Formula; Symmetry; Case; measured; Method; Remark; Result
orthorhombic CsGeMnO4; Pna2_1; -; -; DFT (r2SCAN); -; net magnetic moment μ 0.6 μB/atom
trigonal ordered In0.5Sc0.5N; P3m1; +2% uniaxial strain parallel to [1-100]; -; DFT (LDA); -; conduction-band effective mass 0.21 m0
orthorhombic Al3As2Sb; Imm2; [100], [001] shear strain component = +2.25%; -; DFT (LDA); -; harmonic average of the effective mass of holes over crystal directions 0.195 m0
Cu2InGaSe4; I-4; -; -; DFT-PBE; -; volume 24 Å³ per atom
tetragonal Al2GaInSb4; P-4m2; +2% uniaxial strain parallel to [110]; -; DFT-PBE; -; "energy relative to the unstrained structure 1.935 meV/atom; axial stress under uniaxial loading (tensile positive) 1.011 GPa"
tetragonal CoFe6Pt; P4/mmm; (001) biaxial strain, ε = -0.5%; -; DFT-PBEsol; -; "electronic density of states near the Fermi level (within about 0.2 eV) 0.649 states/eV per atom; spin polarization near the Fermi level -38.28 %; largest on-site spin moment 2.682 μB; energy relative to the unstrained structure 0.372 meV/atom; average in-plane stress (σ_xx + σ_yy)/2 (tensile > 0) -0.980 GPa"
orthorhombic Ge5Si; Imm2; (001) biaxial strain, ε = +1.5%; -; optB86b-vdW; -; "energy relative to the unstrained structure 3.619 meV/atom; average in-plane stress (σ_xx + σ_yy)/2 (tensile > 0) 1.668 GPa"
trigonal ordered Ge0.25Si0.75C; P3m1; -; -; WC; -; harmonic average of the effective mass of holes over crystal directions 0.596 m0
orthorhombic AlAs2Ga2Sb; Imm2; -0.75% uniaxial strain parallel to [100]; -; DFT (r2SCAN); without LO-TO splitting; highest optical phonon frequency at Γ 364 1/cm
trigonal Ge11Sn; P3m1; -; -; DFT-PBEsol; -; volume 25 Å³ per atom
orthorhombic AsIn4N3; Amm2; (010) biaxial strain, ε = -2%; -; PET-OMAD-S (machine-learned potential); -; "energy relative to the unstrained structure 6.925 meV/atom; average in-plane stress (σ_xx + σ_yy)/2 (tensile > 0) -2.933 GPa"
Mo2NbReS8; -; freestanding sheet, +2% in-plane biaxial strain; -; DFT-PBEsol; doubtful; harmonic average of the effective mass of holes over crystal directions 2.780 m0
tetragonal AgCuSi4Zr2; P-4m2; +0.5% uniaxial strain parallel to [110]; -; DFT-PBEsol; -; "unit-cell edge length a 3.726 angstrom; lattice constant c 9.148 angstrom; ρ 6.097 g/cm³; mean nearest-neighbor separation 2.610 angstrom; min. Si–1NN distance 2.539 angstrom; longest Si bond length in the first coordination shell 2.803 angstrom"
orthorhombic NbS5Ta; Amm2; P = 1.5 GPa; -; PET-OMat-S (machine-learned potential); -; volume 24 Å³ per atom
orthorhombic ordered MgS0.5Se0.5; Ima2; -; -; WC; doubtful: it includes the strain energy of another functional's geometry; relative energy E_rel (reference: P-4m2 ordering) 0.856 meV/atom
trigonal ordered Mg0.25Cd0.75O; P3m1; -; -; DFT (r2SCAN); -; volume 15 Å³ per atom
tetragonal BiO6PPb2; P4/mmm; -; -; DFT (LDA); -; electronic DOS g(E_F) 0.160 states/eV per atom
orthorhombic ordered Ge0.25Si0.75; Cmcm; +3% uniaxial strain parallel to [001]; -; DFT (r2SCAN); -; volume 21 Å³ per atom
CaMnCO5; Cm; -; -; PBE+U; -; net magnetic moment μ 0.4 μB/atom
orthorhombic ordered Sn0.1Ge0.9; Imm2; -; -; PET-MAD-S 1.6 (machine-learned potential); -; "polycrystalline shear modulus in the Voigt-Reuss-Hill approximation 34.08 GPa; E_VRH 85.32 GPa; polycrystalline Poisson's ratio ν (Hill average) 0.252; Vickers hardness (empirical model) 5.146 GPa; polycrystalline longitudinal sound velocity 4.398 km/s; transverse elastic wave velocity in the polycrystal 2.534 km/s"
trigonal Ga3InN3Sb; P3m1; (0001) in-plane biaxial strain of +2%, no out-of-plane cell relaxation; -; rev-vdW-DF2; -; "electronic density of states near the Fermi level (within about 0.2 eV) 0.153 states/eV per atom; energy relative to the unstrained structure 10.80 meV/atom; average in-plane stress (σ_xx + σ_yy)/2 (tensile > 0) 5.301 GPa"
CdH2O2; -; sheet; -; MACE-MPA-0 (machine-learned potential); -; average two-dimensional elastic modulus E_2D 36.92 N/m
tetragonal N2ScY; P4/mmm; -; -; DFT (r2SCAN); -; lowest zone-center optical phonon frequency (negative if imaginary) -136.5 1/cm
tetragonal ordered Zr0.5Ti0.5N; P4/mmm; -; -; DFT-PBE; -; lowest zone-center optical phonon frequency (negative if imaginary) 218.8 1/cm
hexagonal Co6In3LiSb3; P-6m2; -; -; SevenNet-0 (machine-learned potential); -; volume 16 Å³ per atom
tetragonal ordered Sc0.6In0.4N; I4/mmm; -; -; r²SCAN+D3(BJ); -; lowest zone-center optical phonon frequency (negative if imaginary) 113.5 1/cm
monoclinic B3N4Sc; Pm; -; -; rev-vdW-DF2; -; computed band-gap energy 0.7 eV
AgBiO2; P4mm; -; -; DFT (LDA); -; volume 14 Å³ per atom
Y2Sc5InN8; C222; -; -; PET-OMat-S (machine-learned potential); -; formation energy from the elements -1.6 eV atom⁻¹
bcc elemental iron; -; -; shear modulus = 82 GPa (α, 293 K), Young's modulus = 200 GPa (bcc, average), C44 = 116 GPa (α, 298 K), Poisson's ratio = 0.28 (welded), longitudinal speed of sound = 5.85 km/s (293 K, isotropic solid), transverse speed of sound = 3.26 km/s (polycrystal); DFT-PBE; doubtful; "polycrystalline shear modulus in the Voigt-Reuss-Hill approximation 72.12 GPa; E_VRH 191.5 GPa; single-crystal elastic constant C44 82.24 GPa; polycrystalline Poisson's ratio ν (Hill average) 0.328; polycrystalline longitudinal sound velocity 5.883 km/s; transverse elastic wave velocity in the polycrystal 2.979 km/s"
monoclinic C5GeSi5Sn; Pm; (001) in-plane biaxial strain of +2%, no out-of-plane cell relaxation; -; PET-MAD-S 1.6 (machine-learned potential); -; "energy relative to the unstrained structure 12.08 meV/atom; average in-plane stress (σ_xx + σ_yy)/2 (tensile > 0) 7.438 GPa"
trigonal ordered Ta0.5Nb0.5N; P3m1; -; -; DFT-PBE; -; "electronic density of states near the Fermi level (within about 0.2 eV) 0.253 states/eV per atom; average Fermi velocity 3.202 10⁵ m/s"